Simulation summary

1. Fe₃As (Pm3̄n): RPA@PBEsol (remark: doubtful: it includes the strain energy of another functional's geometry) energy relative to the Pm-3m structure -12.23 meV/atom
2. VMnSe₅ (P2₁/m): r²SCAN+rVV10 computed band gap 0.00 eV
3. Ag₂Al (Cmmm), ε_[010] = -0.5%, uniaxial: r²SCAN density of states within about 0.2 eV of the Fermi level 0.245 states/eV per atom, energy relative to the unstrained cell 0.120 meV/atom, uniaxial stress, positive in tension -0.494 GPa
4. AgHgPS2O2 (C2): MACE-MPA-0 (machine-learned potential) energy of formation -0.83 eV/atom
5. TaVSi3C5 (P3m1): r²SCAN energy of formation -0.15 eV/atom
6. C₄H₆N₆Se₃ (C2/c): r²SCAN+D3(BJ) computed band gap 1.38 eV
7. Ba2STe (P4/nmm): DD-PBE0 computed band gap 2.83 eV
8. La₃SnN₂ (I4/mmm): PET-OMat-S (machine-learned potential) energy of formation -1.14 eV/atom
9. AgCrP₂S₆ (P2/c): rev-vdW-DF2 (remark: not the ground state) volume 20.1 Å³/atom; vs expt.: volume 20.32 Å³/atom (diffraction)
10. CuAg₂N (C2/m), lattice fixed to that of CuAg₂O: GGA-PBEsol density of states within about 0.2 eV of the Fermi level 0.479 states/eV per atom
11. HfZr₂S₃Se₃ (R3): r²SCAN+D3(BJ) energy of formation -1.72 eV/atom
12. SrMnTeO6 (P312): GGA-PBEsol elastic constant C33 121.1 GPa, elastic constant C44 43.16 GPa, largest spin moment on one atom 2.491 μB, Poisson's ratio (Hill average) 0.294, longitudinal speed of sound in a polycrystal 5.857 km/s, transverse speed of sound in a polycrystal 3.161 km/s
13. Si2S3Se (P1), Cm order: rev-vdW-DF2 computed band gap 2.22 eV
14. V₃Ga₃Al₂ (Pmmm): r²SCAN+SOC volume 14.1 Å³/atom
15. SnAsSe (Pnna), lattice fixed to that of GeAsSe: rev-vdW-DF2 (remark: doubtful) mean electron mass 0.25 m_e
16. Mn5Al2 (R-3m): r²SCAN density of states within about 0.2 eV of the Fermi level 0.829 states/eV per atom, spin polarisation near the Fermi level 60.43 %, largest spin moment on one atom 2.777 μB
17. Zr2PbP (P63/mmc): r²SCAN density of states within about 0.2 eV of the Fermi level 0.724 states/eV per atom
18. Mg₂Ti₄CN (P3̄m1), ε_[0001] = -3%, uniaxial: HSE computed band gap 0.00 eV
19. GaBN2 (C2/m): r²SCAN+rVV10 computed smallest direct gap 2.774 eV
20. Ge₇Si (P4̄m2), (001) biaxial strain, ε = -0.8%: r²SCAN strain normal to the (001) plane 0.580 %
21. SnMo₂Se₄Te₂ (P3m1): LDA density of states within about 0.2 eV of the Fermi level 0.248 states/eV per atom
22. Y₃FeGa₅ (P6̄2m): LDA net moment 0.00 μB/atom
23. MgGa₂Te₄ (I422), external pressure of 2 GPa: r²SCAN median energy of the optical transitions 3.293 eV
24. Na₃ReH₆ (Fm3̄m): SCAN+rVV10 density of states within about 0.2 eV of the Fermi level 0.396 states/eV per atom, spin polarisation near the Fermi level -100 %, largest spin moment on one atom 1.874 μB
25. Ca₂CoTeO₆ (P2₁/c), FM spin arrangement: B3LYP net moment 0.30 μB/atom
26. SnS2O8 (C2/m), at 2 GPa: HSE computed smallest direct gap 4.835 eV, hole mass (harmonic mean over directions) 4.039 m_e
27. Sr₃SnHf₂O₉ (P4/mmm), external pressure of 1.5 GPa: GGA-PBEsol mean electron mass 0.42 m_e
28. In₆GaN₂Sb₅ (R3m): r²SCAN computed band gap 0.00 eV
29. SnCd₃STe₃ (P3m1), (112̄0) biaxial strain, ε = +1.6%: HSE volume 34.6 Å³/atom
30. Ge2TeSe (P4/mmm), +0.5% uniaxial strain along [110]: LDA energy relative to the unstrained cell 0.284 meV/atom, uniaxial stress, positive in tension 0.937 GPa
31. Rh3Pt4 (Immm), at 8 GPa: r²SCAN lattice constant a 2.724 Å, lattice constant b 3.843 Å, lattice constant c 19.08 Å, density 18.11 g/cm³, mean distance to the nearest neighbour 2.708 Å, shortest distance from Rh to its first shell of neighbours 2.701 Å
32. Mg₄AuCu₂Al (C2/m), [100], [010] shear strain component = +1.5%: HSE (remark: doubtful) energy relative to the unstrained cell 0.466 meV/atom, shear stress 0.558 GPa